Compound & Space group & Theory & Remark & Result & measured \\
\hline
orthorhombic Bi$_2$Fe$_4$O$_9$ & No. 55 & HSE06 hybrid DFT & - & largest atomic moment 3.99 μB; magnetisation 0.00 T; lead of parallel spins over the best other order -186 meV per magnetic atom & ordered moment 3.52 μB (single crystal, for Fe, 15 K, single-crystal neutron diffraction) \\
hexagonal TiMnGe & No. 189 & r2SCAN meta-GGA & - & largest atomic moment 3.38 μB; magnetisation 0.66 T; size of the spin polarisation at Fermi level 22 %; lead of parallel spins over the best other order 118 meV per magnetic atom & - \\
tetragonal HfNi$_2$Ir & No. 123 & r2SCAN meta-GGA & - & largest atomic moment 0.28 μB; magnetisation 0.11 T; size of the spin polarisation at Fermi level 58 %; lead of parallel spins over the best other order 6 meV per magnetic atom & - \\
VSe5 & P-1 & r²SCAN+rVV10 & - & largest atomic moment 1.13 μB; magnetisation 0.00 T; lead of parallel spins over the best other order -90.6 meV per magnetic atom & - \\
Sc3MgIn & Cmcm & r2SCAN meta-GGA & the magnetic order is undecided & largest atomic moment 0.40 μB; magnetisation 0.08 T; size of the spin polarisation at Fermi level 6 % & - \\
Mo3Ni3N & Fd-3m & r²SCAN+rVV10 & the magnetic order is undecided & largest atomic moment 0.37 μB; magnetisation 0.00 T; size of the spin polarisation at Fermi level 0.00 %; lead of parallel spins over the best other order -4 meV per magnetic atom & - \\
triclinic Hg$_8$Cd$_3$FeTe$_{12}$ & No. 1 & r²SCAN+rVV10 & - & largest atomic moment 3.34 μB; magnetisation 0.00 T; lead of parallel spins over the best other order -13 meV per magnetic atom & - \\
orthorhombic MgFeCrO$_4$ & No. 74 & r²SCAN+U & - & largest atomic moment 4.01 μB; magnetisation 0.31 T; lead of parallel spins over the best other order -38 meV per magnetic atom & - \\
orthorhombic TaMoO$_4$ & No. 65 & r²SCAN+U & - & largest atomic moment 1.72 μB; magnetisation 0.00 T; lead of parallel spins over the best other order -72 meV per magnetic atom & - \\
monoclinic Mn$_3$Pt$_7$ & No. 12 & r2SCAN meta-GGA & - & largest atomic moment 4.11 μB; magnetisation 0.00 T; size of the spin polarisation at Fermi level 0.00 %; lead of parallel spins over the best other order -67 meV per magnetic atom & - \\
Cs2MnCl5 & P4/mmm & r²SCAN+U+rVV10 & - & largest atomic moment 3.77 μB; magnetisation 0.00 T; lead of parallel spins over the best other order -47 meV per magnetic atom & - \\
hexagonal CeRhCd & No. 189 & r2SCAN meta-GGA & the magnetic order is undecided & largest atomic moment 0.90 μB; magnetisation 0.17 T; size of the spin polarisation at Fermi level 49 % & - \\
Y2MnSi2 & C2/m & r2SCAN meta-GGA & - & largest atomic moment 3.48 μB; magnetisation 0.00 T; size of the spin polarisation at Fermi level 0.00 %; lead of parallel spins over the best other order -147 meV per magnetic atom & - \\
rhombohedral Gd$_3$InO$_6$ & No. 148 & r²SCAN+rVV10 & - & largest atomic moment 6.84 μB; magnetisation 0.00 T; lead of parallel spins over the best other order -4 meV per magnetic atom & - \\
Ni7Ge & Fm-3m & r2SCAN meta-GGA & - & largest atomic moment 0.88 μB; magnetisation 0.51 T; size of the spin polarisation at Fermi level 68 %; lead of parallel spins over the best other order 33 meV per magnetic atom & - \\
orthorhombic ZrFeAl & No. 38 & r2SCAN meta-GGA & the magnetic order is undecided & largest atomic moment 2.52 μB; magnetisation 0.12 T; size of the spin polarisation at Fermi level 21 %; lead of parallel spins over the best other order -13 meV per magnetic atom & - \\